crystal & space group & system & theory & remark & result & measured \\
\hline
rock-salt BaTe(110) & Fm-3m & 12.5 Å film & HSE06 & - & VBM depth below vacuum 4.32 eV & BaTe (cubic, Fm-3m): ionisation energy = 4.8 eV (298 K, photoelectric threshold) \\
trigonal FePtNi$_4$ & P3m1 & Li-for-Ni substitution (LiNi) (next to 9 Ni and 3 Pt), 25% Li & PBEsol & doubtful & c-axis lattice parameter 12.35 angstrom & - \\
tetragonal In$_2$GaAs$_3$(100) & I-4m2 & 8.3 Å film & LDA & - & VBM depth below vacuum 5.02 eV & - \\
trigonal ZrS$_2$ & P-3m1 & - & HSE06@PBE & - & theoretical energy band gap 1.59 eV & band gap = 1.68 eV (1T) \\
ThNi & - & (100)-cut slab, about 14 Å thick & PBEsol & - & unit cell dimension a 4.166 angstrom; b-axis lattice constant 5.686 angstrom; average nearest-neighbor distance 2.699 angstrom; geometric thickness (center to center of the outermost atoms) 12.63 angstrom & - \\
Sc5InN6 & C2/m & (100) surface, 14.3 Å film & optB88-vdW & - & theoretical energy band gap 0.29 eV & - \\
Si2CGe & R3m & - & revPBE & - & electronic density of states near the Fermi level (within about 0.2 eV) 0.221 states/eV per atom; mean carrier speed at the Fermi energy 6.955 10⁵ m/s & - \\
trigonal Te(0001) & P3$_1$21 & 10.0 Å film & PBEsol+D3(BJ) & - & theoretical energy band gap 0.00 eV & bulk Te (P3121): band gap = 0.33 eV \\
HfVPd2Ni4Ge4 & I4mm & - & PBEsol & - & crystallographic density D$_x$ 9.747 g/cm³; average nearest-neighbor distance 2.412 angstrom; unit cell dimension a 5.148 angstrom; c-axis lattice parameter 12.44 angstrom; mean interatomic distance between hafnium and its 9 nearest neighbouring atoms 2.729 angstrom; mean interatomic distance between vanadium and its 9 nearest neighbouring atoms 2.676 angstrom & - \\
In3Al3SbP2As3 & P31m & - & PBEsol & - & atomic volume 25.4 Å^3/atom & - \\
trigonal HfSTe & P3m1 & 2D form, 3 layers & LDA & - & electronic density of states near the Fermi level (within about 0.2 eV) 0.241 states/eV per atom & - \\
tetragonal WMoO$_6$ & P4mm & N-for-O substitution (NO) (next to 1 W), 16.7% N & PBE & - & net spin magnetization integrated over the cell 1 μB; largest local magnetic moment (spin contribution) 0.421 μB & - \\
HfZrO4 & P-4m2 & neutral Hf interstitial, 24-atom cell & HSE06@PBE & - & theoretical widest band gap in the vicinity of the Fermi level 3.344 eV; theoretical HOMO-LUMO gap 1.160 eV & - \\
orthorhombic RuNi$_2$Si$_6$(001) & Immm & 5.8 Å film & PBEsol & - & work function φ 4.97 eV & - \\
orthorhombic CoFe & Cmmm & - & LDA & - & electronic density of states near the Fermi level (within about 0.2 eV) 0.989 states/eV per atom; mean carrier speed at the Fermi energy 3.317 10⁵ m/s; spin polarization P close to the Fermi level -65.89 %; largest local magnetic moment (spin contribution) 2.583 μB & Fe0.5Co0.5 (B2, Pm-3m): ordered moment = 3 μB (for Fe, ordered alloy, approximate value, polarised neutron diffraction) \\
orthorhombic W$_3$MoS$_4$Se$_4$ & Pmm2 & neutral W vacancy (VW) (site 1 of 3), 24-atom cell, from the pure elements & rev-vdW-DF2 & - & formation energy 6.29 eV & - \\
ScNbSi2 & Pmc21 & - & PBE & - & unit cell dimension a 3.731 angstrom; b-axis lattice constant 5.187 angstrom; c-axis lattice parameter 6.787 angstrom & - \\
SnGeSe2 & - & sheet & HSE06 & doubtful & VBM depth below vacuum 4.42 eV & - \\
cubic BaZrO3 & Pm-3m & Bi substituting for Zr, 1 in 8 & vdW-DF-cx & doubtful & net spin magnetization integrated over the cell 0.406 μB; largest local magnetic moment (spin contribution) 0.073 μB & - \\
rhombohedral Sb$_2$S$_3$ & R-3m & 2D form, 2 layers & PBE+D3(BJ) & - & VBM depth below vacuum 5.59 eV & - \\
orthorhombic Fe$_3$CoNi$_8$ & Cmmm & neutral Ni vacancy (VNi) (site 2 of 3), 24-atom cell, from the pure elements & LDA & doubtful: it includes the strain energy of another functional's geometry & formation energy 2.27 eV & - \\
perovskite NaMgF$_3$(001) & Pnma & 10.7 Å film & r2SCAN & - & electron affinity (EA) 1.56 eV & - \\
SnSi4C5 & R3m & neutral Si-on-Sn antisite, 40-atom cell & GFN1-xTB (tight binding) & - & theoretical widest band gap in the vicinity of the Fermi level 1.871 eV; theoretical HOMO-LUMO gap 1.871 eV & - \\
wurtzite GaAs & P63mc & (11-20) surface, 12.2 Å film & PBE & - & surface formation energy 0.49 J/m² & GaAs (zinc-blende, F-43m): surface energy = 0.86 J/m² ((110) face) \\
HfTaS2Te2 & P2/m, No. 10 & two-dimensional crystal, 3 layers & r2SCAN+D3(BJ) & - & work function φ 4.67 eV & - \\
orthorhombic Al$_4$ZrTiO$_{10}$ & Amm2 & - & r2SCAN & - & direction-averaged optical dielectric constant 3.642; n$_∞$ (orientational average) 1.908 & - \\
cubic Zn$_4$SO$_3$ & Pm-3m & - & PBEsol & - & atomic volume 11.3 Å^3/atom & - \\
rhombohedral YLuScAlO$_6$ & R3 & - & MACE-MPA-0 (machine-learned potential) & - & atomic volume 12.1 Å^3/atom & - \\
trigonal MgZnO$_2$ & P3m1 & neutral antisite Mg on the Zn sublattice (MgZn) (site 1 of 3), 36-atom cell, from the pure elements & vdW-DF & doubtful: it includes the strain energy of another functional's geometry & formation energy -2.40 eV & - \\
hexagonal TiMoAlC & P-6m2 & neutral antisite Al on the Mo sublattice (AlMo), 32-atom cell & LDA & - & mean radial displacement of the defect's first coordination shell (positive outward) 0.011 angstrom; maximum host-atom displacement Δr$_{max}$ 0.029 angstrom & - \\
MnFe6 & C2/m & (100) surface, 13.1 Å film & BLYP & - & total magnetic moment per atom 2.09 μB per atom & - \\
trigonal Pt$_2$SSe$_2$Te & P3m1 & P-for-S substitution (PS), 1 in 4 & PBE+D3(BJ) & - & ΔE$_{sub}$ 0.13 eV & - \\